Simulation summary

WC run on tetragonal TiCu2Ga (P4/mmm, no. 123) finished: N(E) within ~0.2 eV of E_F = 0.985 states/eV per atom, average v_F = 3.178 10⁵ m/s
rSCAN run on tetragonal MoCu2 (I4/mmm, no. 139) finished: N(E) within ~0.2 eV of E_F = 0.592 states/eV per atom, average v_F = 5.558 10⁵ m/s
PBEsol+DMFT run on monoclinic Zr3NbPd8 (C2/m, no. 12) finished: maximum dynamically screened moment of a d shell in the paramagnetic state = 0.093 μB, largest equal-time local magnetic moment of any d shell = 1.715 μB, quasiparticle mass renormalization = 1.026
HSE06 hybrid DFT run on trigonal NaHf2N3 (P-3m1, no. 164), (0001) plane strained biaxially by +1%, remaining dimensions unchanged finished: calculated band gap E_g = 3.0 eV
r2SCAN meta-GGA run on ZnHgSn2O6 (R3) finished: density = 8.280 g/cm^3, mean nearest-neighbour distance = 2.062 angstrom, unit-cell parameter a = 5.429 angstrom, cell length c = 14.13 angstrom, average of the 6 shortest interatomic distances from the Sn site = 2.075 angstrom
DFT (PBEsol) run on rhombohedral BaPtCuZn (R3m, no. 160) finished: electron-phonon resistivity at 300 K = 24 μΩ-cm
PET-OMAD-S+D3(BJ) (machine-learned potential) run on Cs2Sn2Br5Cl (Pmc21) finished: bulk modulus K = 19 GPa
r2SCAN meta-GGA run on orthorhombic TaNbFe (Imma, no. 74) (remark: without LO-TO splitting) finished: highest phonon wavenumber at q = 0 (without LO–TO splitting) = 345 cm⁻¹
HSE06 hybrid DFT run on rhombohedral SnGeSSe (R3m, no. 160), (0001) plane strained biaxially by +1.5% finished: calculated min. direct gap = 0.585 eV
WC run on L21 FeCo2Ge finished: net spin moment = 1.4 Bohr magnetons per atom [experiment: net moment = 1.44 μB/atom]
DFT (PBEsol) run on orthorhombic La2HfO5 (Cmcm, no. 63) finished: calculated band gap E_g = 3.6 eV
HSE06 hybrid DFT run on tetragonal LiIn2SbTe2 (I-4m2, no. 119), (110) plane strained biaxially by -1.5% finished: unit-cell parameter a = 4.562 angstrom, cell length c = 19.18 angstrom, density = 5.106 g/cm^3, mean nearest-neighbour distance = 2.768 angstrom, shortest Li–neighbor distance in the first coordination shell = 2.730 angstrom, longest Li bond length in the first coordination shell = 2.730 angstrom
PET-OMat-S (machine-learned potential) run on tetragonal TaRh2Ga (I4/mmm, no. 139) finished: volume per atom = 15 Å^3/atom
CHGNet 0.3.0 (machine-learned potential) run on rhombohedral PbSnSSe (R3m, no. 160) (remark: doubtful: the cells may differ in a second way, such as a distortion that only some of them made, so their differences needn't come from the stated change; without LO-TO splitting) finished: highest phonon wavenumber at q = 0 (without LO–TO splitting) = 158 cm⁻¹
revPBE0 run on BaLaS2F (P4/nmm) finished: calculated min. direct gap = 2.187 eV
HSE06+D3(BJ) run on AsBi2P3 (Cm) finished: volume per atom = 24 Å^3/atom